dhcp cobalt / EAM (force field) / volume: 11 Å³ per atom [measured: Co (Fm-3m): volume = 11.13 Å³/atom (diffraction)]
B2 RhTi [Pm3̄m] / revTPSS / volume: 15 Å³ per atom [measured: RhTi (P4/mmm): volume = 14.60 Å³/atom (diffraction)]
α-NaAlO2 [R-3m], -2.4% biaxial strain in the (0001) plane / PBE+D3 / volume: 9 Å³ per atom
orthorhombic NiFeSi [Pnma] / PBE / volume: 11 Å³ per atom
trigonal Be₂CaAs₂ [P3̄m1], +2% [0001] uniaxial strain / PBEsol / volume: 18 Å³ per atom
orthorhombic AlGaInAs₃ [Imm2] / MACE-MPA-0 (machine-learned potential) / volume: 25 Å³ per atom
cubic NiSi (nickel monosilicide) [Fm3̄m] / PBE / volume: 13 Å³ per atom [measured: NiSi (Pnma): volume = 12.15 Å³/atom (diffraction)]
monoclinic MoNbTi₂S₈ [C2/m], under biaxial strain of +0.5% in the (100) plane / CHGNet 0.3.0 (machine-learned potential) / volume: 19 Å³ per atom